Simulation summary

Crystal & Symmetry & System & experimental value & Method & Remark & Result \\
\hline
MoPt3 & Pmmm, #47 & - & - & optB86b-vdW & - & DOS within ~0.4 eV of E_F 0.807 states/eV per atom \\
ordered GeS0.5Se0.5 & Cm, #8 & neutral sulfur-on-selenium antisite (site 2 of 4), periodic cell with 48 atoms & undoped GeS0.5Se0.5 (alloy, Pnma): band gap 1.38 eV (polarised absorption and photoreflectance) & r²SCAN & doubtful: it relaxed to a cell whose proportions differ from the given one's by over 8% & theoretical largest eigenvalue gap in the neighborhood of the Fermi level 0.359 eV; theoretical E_LUMO − E_HOMO 0.359 eV \\
4H-tin(IV) sulfide & - & copper on the tin site, substitution level 1/8 & - & r²SCAN+D3(BJ) & - & total spin moment per cell 1 μB; largest atomic spin magnetic moment 0.269 μB \\
Ag4Zn4AlGa3Te12 & P1, #1 & - & - & HSE & doubtful & harmonic average of the effective mass of holes over crystal directions 0.606 m₀ \\
Ba2EuNbO6 & I4/m & - & - & MS-PBEl & - & spin polarization near the Fermi level 100 %; largest atomic spin magnetic moment 5.997 μB \\
IrPTe & Pca2_1, #29 & - & - & rev-vdW-DF2 & - & theoretical band gap 0.74 eV \\
(101) Rh5Zn surface & P4/mmm, #123 & film thickness 5.2 Å & - & r²SCAN & - & mean nearest-neighbour distance 2.568 Å; film thickness measured between the outermost atomic centers 4.183 Å; minimum distance between any two atoms 2.546 Å \\
(11-20) Sn3P4 surface & R-3m, #166 & film thickness 6.1 Å & - & r²SCAN & - & theoretical band gap 0.00 eV \\
ZrMoSe4 & Cm, #8 & - & - & r²SCAN+D3(BJ) & - & average spacing between adjacent layers 6.422 Å \\
(11-20) TiMoC surface & R3m, #160 & film thickness 7.5 Å & - & MS-PBEl & doubtful: it includes the strain energy of another functional's geometry & γ_surf 3.11 J m⁻² \\
BeZn5S3Se3 & Cm, #8 & - & - & r²SCAN+rVV10 & - & theoretical largest eigenvalue gap in the neighborhood of the Fermi level 2.303 eV; theoretical E_LUMO − E_HOMO 2.303 eV \\
Ti2Ir2Co2GaAl & P-4m2, #115 & neutral aluminum-on-gallium antisite, periodic cell with 32 atoms & - & GGA-PBEsol & - & average displacement of first-nearest-neighbor atoms away from the defect site -0.013 Å; max. displacement of host atoms 0.018 Å \\
(11-20) Sc3S2 surface & R-3m, #166 & film thickness 3.6 Å & - & LDA & - & DOS within ~0.2 eV of E_F 1.478 states/eV per atom \\
LiCaN & P4_2/mmc, #131 & neutral hydrogen interstitial, periodic cell with 24 atoms & - & HSE & doubtful & total spin moment per cell 0.250 μB; largest atomic spin magnetic moment 0.004 μB \\
AuRhO2 & P6_3/mmc, #194 & neutral oxygen interstitial, pure-element reservoirs, 32-atom supercell & - & GGA-PBEsol & - & formation energy E_f 0.97 eV \\
NaSrCuF6 & P312 & - & - & HSE & - & theoretical largest eigenvalue gap in the neighborhood of the Fermi level 4.626 eV; theoretical E_LUMO − E_HOMO 4.109 eV; largest atomic spin magnetic moment 1.229 μB \\
(001) Ti2As surface & I4/mmm, #139 & film thickness 21.1 Å & - & GGA-PBEsol & - & E_vac − E_F 3.25 eV \\
RhBiS2 & R-3m, #166 & neutral sulfur-on-rhodium antisite, periodic cell with 28 atoms & - & HSE & - & DOS within ~0.4 eV of E_F 0.157 states/eV per atom \\
Y6ScGaN8 & R-3m, #166 & neutral nitrogen vacancy (site 4 of 4), pure-element reservoirs, 48-atom supercell & - & mBEEF & doubtful: it includes the strain energy of another functional's geometry & formation energy E_f 3.78 eV \\
MoNCl3 (molybdenum nitride trichloride) & P-1, #2 & two-dimensional crystal, 2-layer-thick film & - & r²SCAN+rVV10 & - & electron affinity 6.06 eV \\
Hf4SiP & P4/mcc, #124 & vanadium on the hafnium site, substitution level 1/16 & - & GGA-PBEsol & - & DOS within ~0.4 eV of E_F 0.457 states/eV per atom \\
NiSi2 (nickel disilicide) & Fm-3m, #225 & magnesium on the silicon site, substitution level 1/32 & - & r²SCAN & doubtful & ΔE_sub -0.46 eV \\
fluorite-type PtSn2 & Fm-3m, #225 & gallium on the platinum site, substitution level 1/8 & - & vdW-DF2 & doubtful & DOS within ~0.4 eV of E_F 0.468 states/eV per atom \\
Zn6Se5Te & P31m, #157 & neutral zinc vacancy (site 2 of 3), pure-element reservoirs, 36-atom supercell & - & PET-OMat-S (machine-learned potential) & - & formation energy E_f 2.71 eV \\
(11-20) Ti2CoAl surface & R3m, #160 & film thickness 4.3 Å & - & PBEsol+DMFT & - & theoretical band gap 0.00 eV \\
Mg4ScZn5 & P4/mmm, #123 & - & - & GGA-PBEsol & - & modulus of rigidity (Hill average) 30.92 GPa; aggregate Young's modulus Y (VRH) 79.20 GPa; elastic constant C11 79.38 GPa; elastic constant C12 46.49 GPa; elastic constant C13 53.15 GPa; elastic constant C33 77.95 GPa \\
(100) ordered ZrIn0.5Al0.5 surface & I-4m2, #119 & film thickness 8.3 Å & - & r²SCAN & - & DOS within ~0.2 eV of E_F 0.752 states/eV per atom \\
CaPt4Ga6 & P-6m2 & Al substituting for Ga (5-fold site), 1 in 18 & - & r²SCAN+SOC & doubtful: it includes the strain energy of another functional's geometry & ΔE_sub -0.63 eV \\
Au3SnP7 & P2_1/m, #11 & tellurium on the phosphorus site (site 3 of 4), substitution level 1/28 & - & HSE & - & theoretical largest eigenvalue gap in the neighborhood of the Fermi level 0.287 eV; theoretical E_LUMO − E_HOMO 0.000 eV \\
V5S4 & I4/m & - & - & GGA-PBEsol & - & formation energy from the elements -1.06 eV/atom \\
NbMo3Al4 & I4mm, #107 & - & - & HSE & - & theoretical band gap 0.00 eV \\
(110) ScInMnSe3 surface & Cmcm, #63 & film thickness 3.7 Å & - & r²SCAN & not the ground state & electron affinity 3.99 eV \\